YNiSb (F-43m), +3.6% biaxial strain in the (001) plane; DFT-PBE (remark: doubtful: the gap is so narrow that the bands may be crossed or inverted); theoretical lowest direct band-gap energy E_dir: 0.872 eV
Li3As (P6_3/mmc), +2% uniaxial strain along [0001]; B3LYP; theoretical lowest direct band-gap energy E_dir: 2.986 eV
Al2PAs (P3m1), +1.2% biaxial strain in the (0001) plane; GW (G₀W₀@PBE); theoretical lowest direct band-gap energy E_dir: 2.588 eV
AlBNAs (R3m), -1% uniaxial strain along [0001]; PBEsol+D3(BJ); theoretical lowest direct band-gap energy E_dir: 0.682 eV
Ga2S3 (R-3c); PBE0@PBE; theoretical lowest direct band-gap energy E_dir: 2.386 eV; vs experiment: Ga2S3 (Cc): band gap = 2.8 eV
tetragonal LiInO2; HSE06@PBE; theoretical lowest direct band-gap energy E_dir: 4.032 eV
layered LiRhO2 (R-3m), -0.8% uniaxial strain along [11-20]; DFT-PBEsol; theoretical lowest direct band-gap energy E_dir: 1.378 eV
zinc-blende AlP (F-43m); DFT-HSE06; theoretical lowest direct band-gap energy E_dir: 4.242 eV; vs experiment: smallest direct gap = 3.6 eV (298 K, at zone centre)
rock-salt BaS (Fm-3m); DFT-HSE06; theoretical lowest direct band-gap energy E_dir: 3.279 eV; vs experiment: smallest direct gap = 3.94 eV (NaCl structure, 2 K, at X)
cubic BAs (F-43m), -2.25% uniaxial strain along [110], other dimensions held; WC; theoretical lowest direct band-gap energy E_dir: 2.945 eV; vs experiment: unstrained BAs (F-43m): smallest direct gap = 4.12 eV (298 K, ellipsometry)
AlB2P2As (I-4m2); DFT (LDA); theoretical lowest direct band-gap energy E_dir: 0.552 eV
marcasite FeS2; LDA (VWN); theoretical lowest direct band-gap energy E_dir: 1.199 eV
hexagonal diamond Si (P6_3/mmc), -1.5% biaxial strain in the (10-10) plane; DFT-PBE; theoretical lowest direct band-gap energy E_dir: 0.799 eV; vs experiment: unstrained Si (diamond, Fd-3m): smallest direct gap = 3.4 eV (approximate)
In2AlN3 (P-3m1), -2.4% uniaxial strain along [0001]; revPBE; theoretical lowest direct band-gap energy E_dir: 1.514 eV
AlBNP (P3m1), +0.8% biaxial strain in the (0001) plane; HSE06@PBE; theoretical lowest direct band-gap energy E_dir: 2.135 eV
HfO2 (I4_1/amd), on the lattice of TiO2; GW (G₀W₀@PBE); theoretical lowest direct band-gap energy E_dir: 6.551 eV; vs experiment: unstrained HfO2 (monoclinic, P21/c): smallest direct gap = 5.61 eV (powder, 300 K, diffuse reflectance)
GaBNP (P3m1), +1.2% biaxial strain in the (0001) plane; DFT-PBE; theoretical lowest direct band-gap energy E_dir: 0.381 eV
InAl2BN4 (P-42m), +1% uniaxial strain along [001]; PBE0@PBE; theoretical lowest direct band-gap energy E_dir: 3.963 eV
TlBiTe2 (R-3m); PBE0; theoretical lowest direct band-gap energy E_dir: 1.051 eV
NaCl-type CaSe; GW (G₀W₀@PBE); theoretical lowest direct band-gap energy E_dir: 4.643 eV; vs experiment: smallest direct gap = 4.9 eV
ordered Mg0.75Zn0.25O (Pm-3m); PBE0@PBE; theoretical lowest direct band-gap energy E_dir: 5.858 eV
HfPtSi (F-43m), -1.2% biaxial strain in the (001) plane; HSE06@PBE; theoretical lowest direct band-gap energy E_dir: 2.686 eV
SrHgO2 (R-3m), +1.5% biaxial strain in the (0001) plane; GLLB-SC; theoretical lowest direct band-gap energy E_dir: 5.124 eV
MgAl2O4 spinel (Fd-3m), -4.5% biaxial strain in the (001) plane, other dimensions held; PBE0@PBE; theoretical lowest direct band-gap energy E_dir: 8.764 eV